DFT results

At the r2SCAN+rVV10 level, rhombohedral As2 Ba1 Ni2 O8 [No. 148] shows a largest local spin magnetic moment μ$_{spin}$ of 1.694 Bohr magnetons. Experiment gives As2 Ba1 Ni2 O8 (R-3) an ordered moment of 2 μB (for Ni, 4.2 K, neutron diffraction).

At the HSE06 level, a (1 0 0) slab of tetragonal Br2 Cl4 Cs2 Ir1 [No. 139] (7.4 Å thick layer) shows a largest local spin magnetic moment μ$_{spin}$ of 0.672 Bohr magnetons.

According to r2SCAN+rVV10, a (1 0 0) slab of monoclinic F6 Fe1 Mg1 Sn1 [No. 5] (7.9 Å thick layer) has a largest local spin magnetic moment μ$_{spin}$ of 3.516 Bohr magnetons.

At the mBJ level, monoclinic Al1 Fe1 La2 O6 [No. 12] shows a largest local spin magnetic moment μ$_{spin}$ of 4.123 Bohr magnetons.

At the r²SCAN level, α-HoSF (remark: doubtful: the run may have ended in a false, metastable or unconverged electronic or spin state) shows a largest local spin magnetic moment μ$_{spin}$ of 3.859 Bohr magnetons.

According to r²SCAN, trigonal Mn1 O6 Pb1 Te1 [No. 149] (remark: not the ground state) has a largest local spin magnetic moment μ$_{spin}$ of 2.629 Bohr magnetons.

According to MS0, a Sr atom occupying a Rb lattice site (12-fold site) in cubic Cr1 H6 Rb3 [No. 225] (1 of 12 replaced) has a largest local spin magnetic moment μ$_{spin}$ of 2.770 Bohr magnetons.

At the r2SCAN+rVV10 level, monoclinic Ca1 Ge2 Mn1 O7 [No. 5] shows a largest local spin magnetic moment μ$_{spin}$ of 2.607 Bohr magnetons.

At the HSE06 level, a (110) film of Cs2NaTiCl6 (about 11 Å thick, with F for the outermost Cl) shows a largest local spin magnetic moment μ$_{spin}$ of 0.877 Bohr magnetons.

At the r2SCAN+rVV10 level, trigonal Mo3 Se1 Te7 V1 [No. 156] shows a largest local spin magnetic moment μ$_{spin}$ of 1.200 Bohr magnetons.

At the DD-r2SCANH level, Zr substituting for Al in Al2O3 [Pbcn] (1 in 16) (remark: doubtful: differences from other cells or methods may come from unequal k-meshes, smearings or other settings) shows a largest local spin magnetic moment μ$_{spin}$ of 0.495 Bohr magnetons.

According to r2SCAN+rVV10, a free-standing 2D crystal of rhombohedral Se2 V1 [No. 160] (2-layer) has a largest local spin magnetic moment μ$_{spin}$ of 1.124 Bohr magnetons.